Simulation summary

PBEsol+DMFT gives GaCoMnW (I4/mmm) a calculated band gap of 0.00 eV.
MACE-MPA-0 (machine-learned potential) gives Al4GeO8 (C2/m) (remark: without LO-TO splitting) a highest phonon wavenumber at q = 0 (without LO–TO splitting) of 835 1/cm.
DFT (PBEsol) predicts that AgY2Si (Amm2) (remark: without LO-TO splitting) has a highest phonon wavenumber at q = 0 (without LO–TO splitting) of 270 1/cm.
SCAN+rVV10 gives ZrLuPSe (R3m) a cell volume per atom of 20.3 Å³ per atom.
HSE06 hybrid DFT gives SnPb3CGe3 (P3m1) a formation energy from the elements of 0.69 eV atom⁻¹.
HISS predicts that PtNiCoSc3 (I4/mmm) (remark: doubtful) has a cell volume per atom of 17.0 Å³ per atom.
HSE06 hybrid DFT gives LaCsSSe (R3m) an electron effective mass of 0.53 m_0.
PET-OMAD-S (machine-learned potential) predicts that Ca4As2HBr (R-3m) has a lowest Γ-point phonon frequency excluding acoustic modes (imaginary reported as negative) of 51.94 1/cm.
r2SCAN meta-GGA predicts that MgZn4SeTe4 (Imm2) (+1.2% uniaxial strain along [001]) has a lowest Γ-point phonon frequency excluding acoustic modes (imaginary reported as negative) of 38.76 1/cm, a one-third of the trace of the high-frequency dielectric tensor of 6.951 and a long-wavelength index of refraction (isotropic average) of 2.636.
DFT (PBEsol) gives MgCaSrPAs (Cmc21) (under 1.5 GPa) (remark: without LO-TO splitting) a highest phonon wavenumber at q = 0 (without LO–TO splitting) of 352 1/cm.
HSE06 hybrid DFT gives beta1-AlCu3 an average DOS within approximately ±0.2 eV of the Fermi level of 0.220 states/eV per atom and a mean carrier speed at the Fermi energy of 14.56 10⁵ m/s.
DFT-LDA gives InGa4As2Sb3 (Imm2) (+1% biaxial strain in the (001) plane) a ΔE vs. the undeformed cell of 1.506 meV atom⁻¹ and an average in-plane stress (tensile positive) of 0.894 GPa.
MS2 predicts that InB4N5 (Imm2) (under 4.5 GPa) has a calculated band gap of 2.05 eV.
r2SCANh gives SnSi5 (I-4m2) ([110] axis strained uniaxially by +2.4%) a calculated E_g (direct) of 0.839 eV.
revM06 gives AlGaAsSb (P3m1) a calculated band gap of 2.13 eV.
DFT (PBEsol) predicts that Sn2Hf2SeS (P4mm) has a lowest Γ-point phonon frequency excluding acoustic modes (imaginary reported as negative) of 62.44 1/cm.
PET-OMat-S (machine-learned potential) predicts that GePb3C3Sn (Amm2) has an incompressibility of 65 GPa.
DFT (PBEsol) gives Au4CaBaSi4 (Cmmm) a longitudinal acoustic velocity (polycrystalline average) of 4.073 km/s, a transverse sound velocity v_t of the polycrystalline aggregate of 2.101 km/s and a θ_D from elastic constants of 259.7 K.
AM05 predicts that BTaO4 (F-43m) has a calculated E_g (direct) of 5.190 eV.
HSE06 hybrid DFT predicts that Sr4GeSI2 (P2/m) has a cell volume per atom of 35.8 Å³ per atom.
PET-OMat-S (machine-learned potential) predicts that Cs2ScAlTe4 (C2) has a cell volume per atom of 45.1 Å³ per atom.
r2SCAN0 gives manganese monoxide (Cmc21) (-1% (001) biaxial strain) a cell volume per atom of 13.0 Å³ per atom. Measurements on unstrained MnO (Fm-3m) find a volume of 10.98 Å³/atom (diffraction).
rVV10 gives HfSnSe2Te2 (C2/m) a θ_D from elastic constants of 161.5 K.
HSE06 hybrid DFT predicts that MoTi5C3N3 (P3m1) has a cell volume per atom of 9.7 Å³ per atom.